Computed values

formula & symmetry & system & expt. & functional & result \\
\hline
2H-TaSe2 & - & spin polarisation off & TaSe2 (P63/mmc): volume = 21.58 Å³/atom (diffraction) & r2SCAN+rVV10 & mean atomic volume 22.1 Å³ per atom \\
BeZn2N2 & P6_3/mmc, #194 & - & - & r²SCAN & magnetization M 0.00 Bohr magnetons per atom \\